Simulation summary

1. α-CF4 (No. 15), under an applied pressure of 4 GPa: DD-r²SCANH calculated electronic band gap 17.43 eV
2. Cd2 Se1 Te1 (No. 31): DFT-PBEsol enthalpy of formation -0.47 eV/atom
3. Sb2 Zn1 Zr1 (No. 38): DFT-PBEsol (remark: doubtful) mean carrier speed at the Fermi energy 5.148 10⁵ m/s
4. Cu1 La1 O2 (No. 194): DFT-PBEsol (remark: without LO-TO splitting) highest phonon wavenumber at q = 0 (without LO–TO splitting) 706 cm⁻¹; vs measured: Cu1 La1 O2 (3-layer polytype, R-3m): highest zone-centre phonon 652 cm⁻¹ (powder, Raman)
5. Ni1 Sn1 Zr1 (No. 186): DFT-PBEsol atomic volume 18.0 Å3/atom; vs measured: Ni1 Sn1 Zr1 (F-43m): volume 18.91 Å³/atom (diffraction)
6. BaRh3Sn2 (P6/mmm): SevenNet-0 (machine-learned potential) enthalpy of formation -0.60 eV/atom
7. Ba1 Ge16 Sr7 (No. 6): DFT-PBEsol atomic volume 26.3 Å3/atom
8. Ir1 K1 S2 (No. 160), ε_[0001] = +3%, uniaxial: DFT (r2SCAN) lowest optical phonon frequency at Γ (imaginary shown as negative) 97.36 cm⁻¹
9. Ta2CrMn2Re (C2/m): r²SCAN+rVV10 (remark: doubtful) calculated electronic band gap 0.00 eV
10. H4 K1 Na1 Rb2 (No. 65): DFT-PBEsol (remark: doubtful) me* 0.49 mₑ
11. Bi1 O6 Sb1 Sr1 (No. 149), +3% [11-20] uniaxial strain, lateral dimensions fixed: OFR2 E_strain 8.310 meV per atom, uniaxial stress σ (positive in tension) 5.707 GPa
12. Br1 F1 O1 Pb2 (No. 67): SevenNet-0+D3(BJ) (machine-learned potential) enthalpy of formation -1.62 eV/atom
13. Ge1 Se2 (No. 92): DFT (r2SCAN) (remark: without LO-TO splitting) highest phonon wavenumber at q = 0 (without LO–TO splitting) 308 cm⁻¹
14. scheelite ZrGeO4: DFT (r2SCAN) enthalpy of formation -2.85 eV/atom
15. Cu1 Ga1 S1 Se1 (No. 24): r²SCAN+D4 enthalpy of formation -0.66 eV/atom
16. KSbS2 (P-3m1): DFT-PBEsol (remark: doubtful) mean electronic dielectric constant ε∞ 8.826, long-wavelength refractive index n∞ averaged over polarisation directions 2.971
17. TbRu2B2 (I4/mmm), -1% uniaxial strain along [110]: DFT (r2SCAN) (remark: without LO-TO splitting) highest phonon wavenumber at q = 0 (without LO–TO splitting) 583 cm⁻¹
18. L12 TaIr3 (No. 221): DFT (LDA) calculated electronic band gap 0.00 eV
19. Hf5TiIn2 (C222): PET-OMAD-S (machine-learned potential) atomic volume 20.6 Å3/atom
20. S5 Se1 Sn3 (No. 146), ε_[11-20] = -0.75%, uniaxial: GLLB-SC calculated Eg (direct) 2.440 eV
21. WMoGa (I4mm): DFT-PBEsol N(E) within ~0.2 eV of EF 0.819 states/eV per atom, mean carrier speed at the Fermi energy 3.424 10⁵ m/s, GH 98.07 GPa, VRH-averaged elastic modulus E 257.2 GPa, second-order elastic constant C11 346.4 GPa, second-order elastic constant C12 180.0 GPa
22. Fe3 Hf1 Ru3 Si3 Zr2 (No. 44): r²SCAN+rVV10 enthalpy of formation -0.53 eV/atom
23. C1 Se1 Ta2 Te1 (No. 8): HSE06+D3(BJ) atomic volume 17.0 Å3/atom
24. C1 Si11 (No. 156): DFT (r2SCAN) atomic volume 18.5 Å3/atom
25. AlSc2In (Cmcm), on the lattice of MgSc2In: DFT-PBEsol N(E) within ~0.2 eV of EF 0.630 states/eV per atom
26. Si6 Ta1 V2 (No. 21), in the TaNb2Si6 lattice: DFT-PBEsol N(E) within ~0.2 eV of EF 0.523 states/eV per atom
27. Ba3S2Te (P-3m1): DFT (r2SCAN) calculated electronic band gap 1.91 eV
28. Mo4 N6 V1 Zr1 (No. 146), in the ZrNb4VN6 lattice: optB86b-vdW N(E) within ~0.4 eV of EF 0.628 states/eV per atom
29. Mo3 Nb4 Pt1 (No. 47): DFT (r2SCAN) atomic volume 16.7 Å3/atom
30. Hf2 N2 Ti1 V1 (No. 6): DFT (LDA) (remark: doubtful: it includes the strain energy of another functional's geometry) enthalpy of formation -1.41 eV/atom
31. Cu1 Ni1 (No. 51): DFT (r2SCAN) atomic volume 10.9 Å3/atom
32. Cl4 Fr2 Sn1 (No. 139): BLYP+SOC lowest optical phonon frequency at Γ (imaginary shown as negative) -58.33 cm⁻¹